Calculated properties

SSeW, 2D sheet, +1% uniaxial strain along the shortest lattice vector by WC → IP 5.43 eV
monoclinic AuB4C4Li3 (space group #10), same cell size and shape as Li3AgB4C4 by GGA-PBE → DOS within ~0.4 eV of EF 0.051 states/eV per atom
ScGaN2 (space group P4/mmm) by PET-OMat-S (machine-learned potential) → K0 191 GPa
Hf3TaNb2C6 (space group P-3m1), +2.4% biaxial strain in the (11-20) plane by GGA-PBE → DOS within ~0.4 eV of EF 0.305 states/eV per atom, energy relative to the unstrained structure 23.71 meV/atom, mean in-plane stress (negative in compression) 13.38 GPa
BiSbSe3, sheet, +2% biaxial strain in its plane by GGA-PBEsol → energy relative to the unstrained structure 5.743 meV/atom, mean in-plane stress (σxx + σyy)/2 (negative in compression) 1.666 N/m
trigonal GeMgN2 (space group #156), +2% biaxial strain parallel to (0001), zero out-of-plane strain by GGA-PBE (remark: doubtful: so small a gap may close between the k-points) → calculated band gap Eg 0.05 eV; vs measured: GeMgN2 (Pna21): band gap 4.28 eV (film, optical transmittance)
B2 CoFe by GGA-PBE → length of lattice vector a 2.841 Å, density 8.308 g/cm^3, ⟨dNN⟩ 2.461 Å; vs measured: a = 2.86 Å (wairauite), density 8.23 g/cm³ (wairauite, calculated from X-ray cell)
monoclinic MoO5W (space group #12), C2/m configuration, 86% heteroatomic pairs by r2SCAN meta-GGA → DOS within ~0.4 eV of EF 0.206 states/eV per atom, degree of spin polarisation around EF 9.48 %, largest local magnetic moment (spin contribution) 0.907 Bohr magnetons
monoclinic ordered W0.5Mo0.5SSe (space group #8), +3.6% strain along the [001] axis, no transverse cell relaxation by GGA-PBE → electron effective mass 0.97 mₑ
orthorhombic N2TaW (space group #25) by PET-MAD-S 1.6 (machine-learned potential) → ΔEf -0.75 eV/atom
PbGeO3 (space group Cm), +1% uniaxial strain along [100] by DFT-LDA → maximum first-shell bond length around oxygen 2.156 Å, average lateral strain -0.078 %
orthorhombic B2CoCr (space group #31) by GGA-PBEsol → density 6.965 g/cm^3, ⟨dNN⟩ 1.944 Å, length of lattice vector a 2.941 Å, cell length b 5.335 Å, c-axis lattice parameter 4.028 Å, ⟨dNN⟩ (Cr site, 7-fold coordination) 2.180 Å
O2PbSn, 2D sheet, both in-plane lattice constants changed by +0.8% by GLLB-SC → hole effective mass (harmonic mean over directions) 4.435 mₑ
tetragonal Br4PdRb2 (space group #123) by GGA-PBEsol → Hill-averaged shear modulus GH 6.53 GPa, Young's modulus E in the Hill approximation 16.32 GPa, C11 20.97 GPa, C12 3.91 GPa, C13 7.35 GPa
orthorhombic ordered In1.5Al0.5NSb (space group #25), [010] axis strained uniaxially by -2.4% by PW91 → calculated band gap Eg 0.00 eV
tetragonal CoFeNi2 (space group #119) by GGA-PBE → length of lattice vector a 3.571 Å, c-axis lattice parameter 6.951 Å, density 8.699 g/cm^3, ⟨dNN⟩ 2.491 Å